Simulation summary

DFT (r2SCAN) gives orthorhombic LiAgNi2F6 (No. 71) a largest atomic magnetic moment of 1.69 μ_B, a μ_0M of 0.00 T and a ferromagnetic stabilization energy relative to the lowest competing magnetic order of -61 meV per magnetic atom.

r2SCAN+rVV10 gives tetragonal PbCd(CN2)2 (No. 122) a calculated electronic band gap of 2.61 eV.

r2SCAN+rVV10 gives orthorhombic PbIn2S4 (No. 62) a magnetization M of 0.00 Bohr magnetons per atom.

DFT (PBE) predicts that hexagonal Ti3W2Si3 (No. 193) has a magnetization M of 0.00 Bohr magnetons per atom.

DFT (r2SCAN) predicts that hexagonal LuPtPb (No. 189) has a magnetization M of 0.00 Bohr magnetons per atom.

an optimally tuned hybrid (PBE-based, with a spin-orbit correction) predicts that (H3O)2Sr(SO4)2 (R-3) has a calculated lowest direct band gap minus fundamental band gap from the optimally tuned hybrid of 0.08 eV.

In the lab, As2O3 (P21/c) shows a volume of 15.41 Å³/atom (diffraction). r2SCAN+D4 gives claudetite II (diarsenic trioxide) (No. 14) a volume of 16.8 Å³ per atom.

hybrid DFT (HSE06) predicts that trigonal CsMo3O8 (No. 164) has a calculated lowest direct bandgap of 2.24 eV and a mass density of 3.77 g/cm^3.

DFT (r2SCAN) gives colquiriite-type LiCaCoF6 a volume of 11.7 Å³ per atom.

an optimally tuned hybrid with PBEsol's permittivity gives hexagonal TmHCl2 (No. 194) (permittivity: PBEsol) (remark: 4f levels left out) a calculated electronic band gap of 6.61 eV.

DFT (r2SCAN) gives triclinic TiV4O5 (No. 2) a largest atomic magnetic moment of 2.05 μ_B and a μ_0M of 0.00 T.

DFT (r2SCAN) gives monoclinic Y2Hf2O7 (yttrium hafnate) (No. 8) a volume of 12.7 Å³ per atom.